Mn2Bi3 (space group R-3c), (10-11) surface, 8.5 Å film | HSE12 | magnetic moment: 1.67 μB per atom
HfFe4Ni (space group F-43m) | PET-OMat-S (machine-learned potential) | volume: 12.7 Å³ per atom
ZnPt₃Ca₂ (space group R3̄m), neutral vacant Zn site, 24-atom cell | SOGGA11 | density of states within about 0.4 eV of the Fermi level: 0.429 states/eV per atom
W₄Ta₃N₇ (space group P6̄m2) | DFT-HSE06 | density of states within about 0.4 eV of the Fermi level: 0.349 states/eV per atom
KLi2LuSb2 (space group C2/m) | DFT-PBEsol | lattice constant a: 8.007 Å | lattice constant b: 4.628 Å | lattice constant c: 8.427 Å | density: 5.014 g/cm³ | mean distance to the nearest neighbour: 2.915 Å | mean distance from Lu to its 12 nearest neighbours: 3.152 Å
Zn₅S₂SeTe₂ (space group R3m), (112̄0) face, 8.1 Å film | DFT (LDA) (remark: doubtful: it includes the strain energy of another functional's geometry) | surface energy: 0.35 J/m²
Sn₄VS₃Se₇ (space group P3m1), In atom occupying a Sn lattice site (site 2 of 4), 1 in 12 | HISS | largest spin moment on one atom: 1.947 μB
post-perovskite MgGeO3 (space group Cmcm), Ga substituting for Mg, 1 in 6 | DFT-HSE06 (remark: doubtful: the moment doesn't fit the electron count, so bands are partly filled on this k-mesh) | computed widest gap near the Fermi level: 2.987 eV | computed gap between filled and empty levels: 0.000 eV | net spin moment of the cell: 0.750 μB | largest spin moment on one atom: 0.379 μB; vs lab value: undoped MgGeO3 (Pbca): optical gap 5.68 eV (polycrystal, 295 K, diffuse reflectance)
SrCuGe (space group P4/nmm), neutral Ge interstitial, 24-atom cell | r2SCAN+SOC | density of states within about 0.4 eV of the Fermi level: 0.384 states/eV per atom
barium indium oxide (space group Pmm2), neutral vacant In site (6-fold site), 36-atom cell | DFT-PBEsol (remark: doubtful: the moment doesn't fit the electron count, so bands are partly filled on this k-mesh) | net spin moment of the cell: 1.222 μB | largest spin moment on one atom: 0.214 μB
AgFrF₅ (space group C2/m), (100) face, 13.3 Å film | r2SCAN+rVV10+SOC | density of states within about 0.2 eV of the Fermi level: 0.072 states/eV per atom
Zr4ZnGa (space group P4/mcc), neutral Zn-on-Zr antisite, 24-atom cell | TM (remark: doubtful: the average over energy may be far from the value at the Fermi level itself, and can even change the other way) | density of states within about 0.4 eV of the Fermi level: 1.072 states/eV per atom
Zn₂PdTa (space group P4/mmm), (110) face, 6.1 Å film | DFT-r2SCAN | mean distance to the nearest neighbour: 2.601 Å | distance between the film's outermost nuclei: 4.252 Å | shortest distance between two atoms: 2.532 Å
InAu2SbBi2 (space group Cm) | DFT-PBEsol | density of states within about 0.4 eV of the Fermi level: 0.396 states/eV per atom | shear modulus (Hill average): 9.70 GPa | Young's modulus (Hill average): 27.92 GPa | Poisson's ratio (Hill average): 0.439 | longitudinal speed of sound in a polycrystal: 2.841 km/s | transverse speed of sound in a polycrystal: 0.939 km/s
NbIr (space group P4/mmm), Mo substituting for Nb, 1 in 16 | DFT-r2SCAN | substitution energy: 0.25 eV
NbTi₄CN₄ (space group I4/mmm) | HSEsol | density of states within about 0.4 eV of the Fermi level: 0.333 states/eV per atom
TiTa₃C₄, (112̄0)-oriented film, about 8 Å thick ({110} on the underlying cubic axes), with W for the outermost Ta | DFT-PBEsol | work function: 4.54 eV
GaAl3BAs5 (space group Imm2), (100) surface, 7.7 Å film | rMS-RPBEl (remark: doubtful: it includes the strain energy of another functional's geometry) | surface energy: 0.61 J/m²
In₂Co₃O₈ (space group C2/m) | DFT-PBEsol | lowest optical phonon at the zone centre (negative if imaginary): 146.9 cm⁻¹
PdAu3Ag5Sn3 (space group P3m1), Cu substituting for Pd, 1 in 4 | DFT-HSE06 | density of states within about 0.4 eV of the Fermi level: 0.294 states/eV per atom
Zn₃Mg₂S₄Se (space group Imm2), (100) face, 7.8 Å film | HISS (remark: doubtful: it includes the strain energy of another functional's geometry) | surface energy: 0.52 J/m²
C40 CrSi2 (space group P6222), Ag substituting for Si, 1 in 18 | r2SCAN+rVV10 (remark: doubtful: a missing or small moment may come from starting with too little spin, or none) | substitution energy: 3.04 eV
Ir₃Mo (space group P6₃/mmc), (0001) face, 8.7 Å film | PET-OMAD-S (machine-learned potential) | surface energy: 2.72 J/m²
CoIrGe₄ (space group P4/mmm) | DFT-r2SCAN | density of states within about 0.4 eV of the Fermi level: 0.407 states/eV per atom